DFT results

As measured, Li (Im-3m) has a longitudinal speed of sound of 5.48 km/s (polycrystal, 295 K, ultrasonic pulse-echo), a transverse speed of sound of 2820 m/s (β (bcc, A2)) and a Debye temperature of 344 K (calorimetric, limit T to 0 K).
Task: estimate the revPBE result for bcc Li.
Answer: longitudinal sound speed 5.91 km s⁻¹, shear sound velocity 2.88 km s⁻¹ and Debye temperature TD 312 K